G0W0 with spin-orbit coupling run on GaAlAsP (R3m) finished: computed band gap = 2.09 eV
r2SCAN meta-GGA run on magnesium mercury zinc selenide (MgHgZn₂Se₄) (I4̄2m) finished: electronic permittivity by r2SCAN = 6.44
HSE06 hybrid DFT run on double perovskite Cs₂NaYF₆ finished: computed band gap = 9.30 eV
r2SCAN+rVV10 run on Cu₂MgSiS₄ (I4̄2m) finished: shear modulus = 32 GPa, Young's modulus = 84 GPa
G₀W₀@r2SCAN run on sodium tantalum nitride (NaTaN₂) (R3̄m), start: r²SCAN finished: least direct gap by G0W0 from r2SCAN = 2.94 eV, excess of the least direct gap over the band gap by G0W0 from r2SCAN = 0.64 eV
r2SCAN meta-GGA run on lanthanum cobalt nitride (LaCoN₃) (P2₁/m) (remark: with most of the surface rearranged) finished: mean surface energy of the equilibrium shape = 0.33 J/m², share of the equilibrium shape on its main form of face = 37 %, flatness of the equilibrium shape = 1.238, elongation of the equilibrium shape = 1.15, sphericity of the equilibrium shape = 0.84, formation energy of a 5 nm particle = -0.371 eV per atom
r2SCAN meta-GGA run on La-Pd-Sn compound LaPdSn (P6₃/mmc) finished: volume = 25.9 Å³ per atom
r2SCAN meta-GGA run on La-Ga-Al compound LaGa₂Al₂ (I4/mmm) finished: shear modulus = 38 GPa, Young's modulus = 99 GPa
DD-RSH-CAM with spin-orbit coupling run on AlTaO4 (Pbcn) finished: computed excess of the least direct gap over the band gap by DD-RSH-CAM = 0.03 eV
HSE06 hybrid DFT run on magnesium zinc selenide (MgZn₃Se₄) (I4̄2m) finished: computed least direct gap = 2.69 eV
r2SCAN meta-GGA run on zirconium tantalum carbide (ZrTa₃C₄) (I4/mmm), single sulfur impurity atom finished: heat of solution of S on C's site = 0.39 eV, heat of solution of S on C's site at saturation = 2.53 eV, change of volume by one atom of S on C's site = 10.8 Å³
r2SCAN+U+rVV10 run on ilmenite-type MnSnO₃ finished: volume = 12.0 Å³ per atom; vs measured: volume = 12.02 Å³/atom (diffraction)